Simulation summary

| Formula | Space group | experiment | Theory | Remark | Result |
|---|---|---|---|---|---|
| InMgTiCl6 | P312 | - | PBEsol0 | - | largest spin moment on one atom 0.890 μB |
| NbPt5Pd2 | I4/mmm | - | PET-OMAD-S (machine-learned potential) | - | lowest optical phonon at the zone centre (negative if imaginary) 87.71 cm⁻¹ |
| CdHg4Se5 | I-4, tetragonal | - | DFT (LDA) | doubtful: it includes the strain energy of another functional's geometry | energy of formation -0.27 eV per atom |
| Hg2Pb3Te6Zn | Cmmm, orthorhombic | - | DFT-r2SCAN | - | density of states within about 0.4 eV of the Fermi level 0.289 states/eV per atom |
| As2Hf6Mn | P-62m, hexagonal | - | mBEEF | doubtful: it includes the strain energy of another functional's geometry | energy of formation -0.58 eV per atom |
| Al3Mn5 | I4/mcm, tetragonal | - | DFT-PBEsol | - | net moment 1.32 μB per atom |
| SiGe | P-3m1 | Si0.5Ge0.5 (diamond-type random alloy, Fd-3m): highest zone-centre phonon 490 cm⁻¹ (film, 300 K, Raman scattering) | DFT-PBEsol | without LO-TO splitting | top optical phonon 472 cm⁻¹ |
| Br2CsI4Rb | R-3m, rhombohedral | - | MS0 | - | energy of formation -0.98 eV per atom |